DFT results

crystal, symmetry, case, theory, result, observed
scheelite-type BaWO4, I41/a, r2SCAN-optimized structure, G₀W₀@PBE, calculated band gap 7.12 eV, -
β-brass (CuZn), Pm-3m, -, r²SCAN, elastic constant C44 96.9 GPa; elastic constant C66 96.9 GPa, C44 = 82.4 GPa (experiment)
NaSc(SeO3)2, Pnma, on the r2SCAN structure, "G0W0 and the Bethe-Salpeter equation, for the lowest exciton, which may be dark or indirect", calculated optical gap 5.52 eV, "optical gap = 5.5 eV (298 K, UV-vis diffuse reflectance)"
ZrGeTe4, Cmc21, -, "r²SCAN+rVV10, corrected for spin-orbit coupling", calculated band gap 0.37 eV, "optical gap = 0.5 eV (roughly, an indirect gap, at room temperature, from a Tauc plot, on bulk flakes)"
Zn2Mo3O8, P63mc, -, vdW-DF3-opt2, calculated band gap 1.66 eV, "band gap = 1.55 eV (single crystal, photoelectrochemical photocurrent spectrum)"
Y5Pb3, P63/mcm, -, GGA-PBE, volume 29.6 Å³/atom, -
Os, P63/mmc, -, r²SCAN, isotropic shear modulus 280 GPa; isotropic Young's modulus 691 GPa; isotropic Poisson's ratio 0.232; elastic constant C11 786 GPa; elastic constant C12 240 GPa; elastic constant C13 235 GPa, "shear modulus = 275.2 GPa (single crystal, Hill average of measured single-crystal constants), Young's modulus = 620 GPa (hexagonal, 298 K), Poisson's ratio = 0.25 (hcp), C11 = 749.5 GPa (single crystal, 300 K), C12 = 229.9 GPa (single crystal, 300 K), C13 = 217.8 GPa (single crystal, 300 K)"
Ba2B6O9(OH)4, P21, -, r²SCAN+D3, lattice constant a 6.800 Å; lattice constant b 8.696 Å; lattice constant c 8.424 Å; cell angle β 100.59 degrees, -